Computed values

compound	space group	system	theory	remark	result	experiment
AlBiCu₆	No. 25	-	r²SCAN	-	formation energy from the elements 0.05 eV atom⁻¹	-
Au₃NbSe₄	No. 215	-	PBE+D3(BJ)-ATM	-	conduction-band effective mass 0.19 mₑ	-
Fe3Co4Ni5	P2/m	+1.5% shear strain between [001] and [010]	MACE-MPA-0 (machine-learned potential)	-	strain-induced change in total energy 1.040 meV atom⁻¹; shear stress σ_s 1.981 GPa	-
MgO₈SnTa₂	No. 38	-	PBE	-	conduction-band effective mass 1.04 mₑ	-
CrO₆W	No. 99	-	revTPSS	-	formation energy from the elements -1.60 eV atom⁻¹	-
ZrNbCN	P4/mmm	-1.5% uniaxial strain along [001], other dimensions held	r²SCAN	-	mean density of states in a window of roughly ±0.2 eV centred on E_F 0.352 states/eV per atom; average Fermi velocity 8.116 10⁵ m/s; strain-induced change in total energy 6.046 meV atom⁻¹; uniaxial stress (tension positive) -10.97 GPa	-
kappa-AlCFe₃	No. 221	uniaxially strained by +0.75% along [001]	PET-OMat-S (machine-learned potential)	-	mean atomic volume 10.5 Å³ per atom	-
Ca₆Cl₆PSb	No. 123	at the lattice parameters of Ca₆PAsCl₆	PBE	-	lowest zone-centre optic mode frequency (negative when imaginary) 53.36 cm⁻¹	-
LuGdO3	P3m1	-	LDA (VWN)	-	total magnetic moment per atom 1.40 μ_B/atom	-
Sc3InO6	R3	-	PBEsol	-	computed electronic band gap 3.74 eV	-
gallium telluride	-	two-dimensional structure, +1% equibiaxial in-plane strain	PBEsol	-	average nearest-neighbor distance ⟨d_NN⟩ 2.557 angstrom; thickness between the outermost atoms 4.953 angstrom; minimum first-shell coordination distance d_min of Te 2.676 angstrom; longest Te–neighbour distance in the first coordination sphere 2.676 angstrom	-
Cs2YAgF6	Fm-3m	-	PBE	-	mean atomic volume 20.7 Å³ per atom	-
InScAl2N4	P3m1	-	HSE06	-	computed electronic band gap 2.65 eV	-
wurtzite indium phosphide	No. 186	uniaxially strained by +4.5% along [0001]	r²SCAN	-	mean atomic volume 26.5 Å³ per atom	unstrained InP (F-43m): volume 25.03 Å³/atom (diffraction)
calcium magnesium silicide	No. 62	uniaxially strained by +2.4% along [001]	r²SCAN	-	strain-induced change in total energy 3.080 meV atom⁻¹; uniaxial stress (tension positive) 1.831 GPa	-
B₄Co₄Gd	No. 137	uniaxial ε_[110] = +2.4%, ε_⊥ = 0	MACE-MPA-0 (machine-learned potential)	-	strain-induced change in total energy 6.841 meV atom⁻¹; uniaxial stress (tension positive) 9.249 GPa	-
tungsten trioxide	No. 221	uniaxially strained by -3% along [110]	r²SCAN	-	computed electronic band gap 0.90 eV	unstrained WO3 (P21/c): band gap 2.8 eV (approximate)
TiMo	Cmmm	+3.6% shear strain between [100] and [010]	EAM (force field)	doubtful: it relaxed to a cell whose proportions differ from the given one's by over 8%	lowest zone-centre optic mode frequency (negative when imaginary) 114.6 cm⁻¹	-
AsO₆SbTl₆	No. 8	-	PBE	-	mean atomic volume 23.3 Å³ per atom	-
PtB	Pnma	on the lattice of CoB	r²SCAN	-	average nearest-neighbor distance ⟨d_NN⟩ 1.913 angstrom; mean bond length between the Pt site and its 7 nearest neighbours 2.106 angstrom	-
BiF₂FeO₂	No. 15	-	r²SCAN	-	total magnetic moment per atom 0.00 μ_B/atom	-
AsFeMn	No. 189	-	PBE	-	largest atomic spin magnetic moment 3.025 μB	AsFeMn (tetragonal, P4/nmm): ordered moment 3.6 μB (for Mn, 290 K)
Cu₃In₂Sn₂	No. 12	-	AM05	doubtful	mean atomic volume 18.9 Å³ per atom	-
O₄Sc₂Zn spinel	-	(001) plane strained biaxially by +1%	B3LYP	-	computed electronic band gap 5.16 eV	-
cubic barium titanate	No. 221	-	GW (G0W0@PBEsol)	-	computed smallest direct gap 3.310 eV	band gap 3.41 eV (thermal gap from high-temperature equilibrium conductivity (above 600 C), conductivity minimum vs PO2)
C₆Si₅Sn	No. 156	-	PBE	-	conduction-band effective mass 0.45 mₑ	-
Cs₂H₆InSc	No. 225	-	PBEsol	-	formation energy from the elements -0.15 eV atom⁻¹	-
NbMnCoAl	F-43m	-1.5% biaxial strain in the (001) plane	PBEsol	-	mean atomic volume 12.5 Å³ per atom	-
F₄NaNiTl	No. 107	-	vdW-DF-cx	-	total magnetic moment per atom 0.29 μ_B/atom	-
Co₃Fe₃Ni₂	No. 47	-	MEAM (force field)	-	mean atomic volume 11.3 Å³ per atom	-
Ca₃SSr	No. 221	-	PET-OMAD-S (machine-learned potential)	without LO-TO splitting	maximum zone-center phonon frequency (no LO-TO splitting) 226 cm⁻¹	-
ordered W₀.₅Mo₀.₅SeTe	No. 156	(0001) plane strained biaxially by +1.5%	RPBE	-	computed smallest direct gap 0.295 eV	-